{"compound": "Er4GeTe3", "space_group": "Pm-3m", "method": "r2SCAN+rVV10", "volume [Å³ per atom]": 26.9}
{"compound": "TcCo2Al4", "space_group": "R-3m", "method": "DFT-r2SCAN", "volume [Å³ per atom]": 13.6}
{"compound": "LiGa2AsSe2", "space_group": "I-4m2", "method": "r2SCAN+rVV10", "volume [Å³ per atom]": 22.7}
{"compound": "ThCoSi3", "space_group": "I4mm", "method": "DFT-r2SCAN", "volume [Å³ per atom]": 16.3}
{"compound": "K2Cu2SnTe4", "space_group": "Fmm2", "method": "r2SCAN+rVV10", "volume [Å³ per atom]": 28.9}
{"compound": "MgIn2Se4", "space_group": "R-3m", "method": "rev-vdW-DF2", "volume [Å³ per atom]": 27.6}
{"compound": "InAlO3", "space_group": "P63/mmc", "method": "r2SCAN+rVV10", "volume [Å³ per atom]": 10.8}
{"compound": "CsCl-type LiAg", "space_group": "Pm-3m", "method": "DFT-r2SCAN", "volume [Å³ per atom]": 15.5, "experimental value": "volume 15.90 Å³/atom (diffraction)"}